PbSi3C2Ge2 (Cmm2), pressure: 5 GPa by GFN1-xTB (tight binding) => calculated Eg 0.00 eV
ZrTiO4 (P-4m2) by DFT (LDA) => calculated Eg 2.34 eV; vs lab value: ZrTiO4 (alloy, Pbcn): band gap = 3.65 eV (diffuse reflectance at room temperature)
ScAgO3 (Pm-3m), lattice fixed to that of LaAgO3 by DFT-PBEsol => calculated Eg 0.00 eV
TaNbO5 (Pmn21), +2.4% equibiaxial strain in (001) by HSE06@PBE => calculated Eg 4.23 eV
NbTi3O8 (P2/m), +2% equibiaxial strain in (010) by vdW-DF-cx => calculated Eg 0.00 eV
MgCdZn4O6 (P2/m), +1.6% biaxial strain in the (001) plane, other dimensions held by HSE06@PBE => calculated Eg 2.20 eV
TaAs (I41md), -2.25% biaxial strain parallel to (001), zero out-of-plane strain by DFT-PBEsol => calculated Eg 0.00 eV
RbNbWO6 (Imma) by HSE06@PBE => calculated Eg 4.51 eV
HfSnGe2O8 (Cmmm) by DFT-HSE06 => calculated Eg 3.64 eV
NbSn2S5Se (P3m1) by r2SCAN+rVV10 => calculated Eg 0.00 eV
Mg3S2Se (P-3m1), +1% biaxial strain in the (11-20) plane by DFT-PBEsol => calculated Eg 1.85 eV
SnGeSb4Te8, isolated sheet by DFT-PBE => calculated Eg 0.18 eV
TaNbN2 (P2/m) by DFT-PBE => calculated Eg 0.00 eV
Si7Ge (P-43m), +1.2% equibiaxial strain in (001) by GFN1-xTB (tight binding) => calculated Eg 0.20 eV
Ge2C3 (R3m), -2.25% equibiaxial strain in (0001) by GFN1-xTB (tight binding) => calculated Eg 0.00 eV
vacancy-ordered double perovskite Rb2SnBr6, lattice fixed to that of Cs2SnBr6 by DFT (LDA) => calculated Eg 1.11 eV
TaNbBi2 (Imm2) by BLYP => calculated Eg 0.00 eV
Cd2SeTe (R3m), +3% equibiaxial strain in (0001) by PBE0@PBE => calculated Eg 1.45 eV
Cd6S3Te2Se (P31m) by HSEsol => calculated Eg 1.04 eV
M'-type YTaO4, -1.2% equibiaxial strain in (010) by HSE06@PBE => calculated Eg 5.93 eV; vs lab value: YTaO4 (P2/c): optical gap = 5.1 eV (at an unstated temperature, from absorption and luminescence, on a powder)
Ta5C3Si2 (C2/m), pressure: 3 GPa by DFT (LDA) => calculated Eg 0.00 eV
Al2PAs (R3m) by GW (G0W0@PBEsol) => calculated Eg 2.00 eV
Ga2SeS (P-6m2) by PBE+D3(BJ) => calculated Eg 1.07 eV
Cu2InGaO4 (Pnnm) by GLLB-SC => calculated Eg 1.53 eV